First-principles data

| Crystal | Symmetry | System | lab value | Functional | Remark | Result |
|---|---|---|---|---|---|---|
| CdSiSe | P3m1, No. 156 | at 1 GPa | - | r²SCAN | - | length of lattice vector c 5.343 Å; D_calc 5.746 g/cm³; mean nearest-neighbour (NN) spacing 2.660 Å; avg. NN distance at the Cd site (6 neighbors) 2.887 Å |
| 4Hb-TaS₂ | P6₃/mmc, No. 194 | +3% uniaxial strain along [1-100] | unstrained TaS2 (4Hb, P63/mmc): a = 3.332, c = 23.62 Å; unstrained TaS2 (β, hexagonal): density = 7.05 g/cm³ | r2SCAN+D3(BJ) | - | length of lattice vector c 23.69 Å; D_calc 6.949 g/cm³; mean nearest-neighbour (NN) spacing 2.466 Å; minimum first-shell coordination distance d_min of S 2.461 Å; maximum first-shell bond length around sulfur 2.500 Å; mean strain normal to the load axis -0.619 % |
| RbFeO₆I | P312, No. 149 | at 5 GPa | - | HSE | - | length of lattice vector c 6.048 Å; D_calc 4.712 g/cm³; mean nearest-neighbour (NN) spacing 1.961 Å; minimum first-shell coordination distance d_min of Fe 1.865 Å; maximum first-shell bond length around iron 1.865 Å; dilatation ΔV/V -7.894 % |
| TiWRu₃Co₃ | P4̄m2, No. 115 | -1% biaxial strain in the (100) plane | - | r²SCAN | - | length of lattice vector c 7.317 Å; D_calc 11.71 g/cm³; mean nearest-neighbour (NN) spacing 2.559 Å; minimum first-shell coordination distance d_min of Ti 2.627 Å; maximum first-shell bond length around titanium 2.689 Å; εzz (z normal to the (100) plane) 1.218 % |
| Ta₂O₅ | Pnma, No. 62 | - | - | r²SCAN | doubtful: two programs disagree under PBEsol | length of lattice vector c 9.956 Å |
| ordered Zn₀.₈Hg₀.₂O | I4/m, No. 87 | - | - | GGA-PBEsol | doubtful | length of lattice vector c 4.347 Å |
| BaIn₂ | P6/mmm, No. 191 | - | - | GGA-PBEsol | doubtful | length of lattice vector c 4.265 Å |
| Mg2AgAlTe4 | I-42m | -0.5% biaxial strain in the (100) plane | - | HSE | - | length of lattice vector c 12.41 Å; D_calc 4.483 g/cm³; mean nearest-neighbour (NN) spacing 2.690 Å; minimum first-shell coordination distance d_min of Te 2.624 Å; maximum first-shell bond length around tellurium 2.828 Å; εzz (z normal to the (100) plane) 0.643 % |
| Fe₃B₂ | P4/mbm, No. 127 | - | - | GGA-PBEsol | doubtful | length of lattice vector c 2.835 Å |
| LaCuPb | P6₃mc, No. 186 | -1.5% biaxial strain in the (10-10) plane | - | r²SCAN | - | length of lattice vector c 7.869 Å; D_calc 9.074 g/cm³; mean nearest-neighbour (NN) spacing 2.871 Å; minimum first-shell coordination distance d_min of Cu 2.762 Å; maximum first-shell bond length around copper 3.325 Å; εzz (z normal to the (101̄0) plane) 1.193 % |
| GaIn4As2Sb3 | I-4m2 | +3% uniaxial strain along [100] | - | r²SCAN | - | length of lattice vector c 30.82 Å; D_calc 5.489 g/cm³; mean nearest-neighbour (NN) spacing 2.713 Å; minimum first-shell coordination distance d_min of Ga 2.558 Å; maximum first-shell bond length around gallium 2.596 Å; mean strain normal to the load axis -0.838 % |
| Ag₆SeO₆ | R3̄, No. 148 | +1% biaxial strain in the (11-20) plane | - | r²SCAN | - | length of lattice vector c 6.547 Å; D_calc 7.614 g/cm³; mean nearest-neighbour (NN) spacing 1.995 Å; minimum first-shell coordination distance d_min of O 1.839 Å; maximum first-shell bond length around oxygen 1.840 Å; εzz (z normal to the (112̄0) plane) -1.321 % |
| TiAl3-type Pd₃In | - | +1.5% uniaxial strain along [100] | unstrained Pd3In (I4/mmm): a = 4.1, c = 7.476 Å | r²SCAN | - | length of lattice vector c 7.457 Å; D_calc 11.18 g/cm³; mean nearest-neighbour (NN) spacing 2.780 Å; minimum first-shell coordination distance d_min of Pd 2.778 Å; maximum first-shell bond length around palladium 2.940 Å; mean strain normal to the load axis -0.584 % |
| Fe₃GaCd₂ | P4/mmm, No. 123 | - | - | GGA-PBEsol | doubtful | length of lattice vector c 11.46 Å |
| ordered Hf₀.₂Ti₀.₈C | R3̄m, No. 166 | -3% uniaxial strain along [11-20] | - | r²SCAN | - | length of lattice vector c 38.28 Å; D_calc 6.830 g/cm³; mean nearest-neighbour (NN) spacing 2.167 Å; minimum first-shell coordination distance d_min of Ti 2.158 Å; maximum first-shell bond length around titanium 2.199 Å; mean strain normal to the load axis 0.633 % |
| Hg₄SSeTe₂ | I4̄, No. 82 | +0.8% biaxial strain in the (100) plane | - | r²SCAN | - | length of lattice vector c 12.72 Å; D_calc 7.664 g/cm³; mean nearest-neighbour (NN) spacing 2.670 Å; minimum first-shell coordination distance d_min of Hg 2.598 Å; maximum first-shell bond length around mercury 2.845 Å; εzz (z normal to the (100) plane) -1.177 % |
| TiPt2Al4 | R-3m | -1.5% biaxial strain in the (11-20) plane | - | r²SCAN | - | length of lattice vector c 20.57 Å; D_calc 8.350 g/cm³; mean nearest-neighbour (NN) spacing 2.530 Å; minimum first-shell coordination distance d_min of Ti 2.698 Å; maximum first-shell bond length around titanium 2.999 Å; εzz (z normal to the (112̄0) plane) 1.553 % |
| Sr₂IrO₄ | P4/mmm, No. 123 | -2% biaxial strain in the (100) plane | - | r²SCAN | - | length of lattice vector c 3.323 Å; D_calc 6.420 g/cm³; mean nearest-neighbour (NN) spacing 2.120 Å; minimum first-shell coordination distance d_min of Ir 1.911 Å; maximum first-shell bond length around iridium 1.911 Å; εzz (z normal to the (100) plane) 0.753 % |
| LaYScAlO₆ | R3, No. 146 | -0.5% uniaxial strain along [11-20] | - | r²SCAN | - | length of lattice vector c 13.64 Å; D_calc 5.305 g/cm³; mean nearest-neighbour (NN) spacing 2.020 Å; minimum first-shell coordination distance d_min of La 2.307 Å; maximum first-shell bond length around lanthanum 2.314 Å; mean strain normal to the load axis 0.148 % |
| Ni₅GaP | P4/mmm, No. 123 | -2% biaxial strain in the (100) plane | - | r²SCAN | - | length of lattice vector c 6.037 Å; D_calc 8.488 g/cm³; mean nearest-neighbour (NN) spacing 2.273 Å; minimum first-shell coordination distance d_min of Ni 2.176 Å; maximum first-shell bond length around nickel 2.528 Å; εzz (z normal to the (100) plane) 1.942 % |
| Mg₂SnSiAs₄ | I4̄, No. 82 | -1% biaxial strain in the (100) plane | - | HSE | - | length of lattice vector c 11.22 Å; D_calc 4.089 g/cm³; mean nearest-neighbour (NN) spacing 2.446 Å; minimum first-shell coordination distance d_min of Mg 2.592 Å; maximum first-shell bond length around magnesium 2.631 Å; εzz (z normal to the (100) plane) 1.033 % |
| Cu₂AuGaSe₄ | I4̄2m, No. 121 | +2% biaxial strain in the (100) plane | - | r²SCAN | - | length of lattice vector c 11.28 Å; D_calc 6.600 g/cm³; mean nearest-neighbour (NN) spacing 2.412 Å; minimum first-shell coordination distance d_min of Au 2.556 Å; maximum first-shell bond length around gold 2.556 Å; εzz (z normal to the (100) plane) -3.414 % |
| Al6C3N2 | R-3m | -1% uniaxial strain along [1-100] | unstrained Al6C3N2 (15R, R-3m): a = 3.248, c = 40.03 Å; unstrained Al6C3N2 (R-3m): density = 3.04 g/cm³ | r²SCAN | - | length of lattice vector c 40.24 Å; D_calc 3.068 g/cm³; mean nearest-neighbour (NN) spacing 1.895 Å; minimum first-shell coordination distance d_min of Al 1.816 Å; maximum first-shell bond length around aluminum 2.005 Å; mean strain normal to the load axis 0.246 % |
| CS₂ | Cmce, No. 64 | at 4 GPa | - | r2SCAN+D3(BJ) | doubtful | length of lattice vector c 8.485 Å |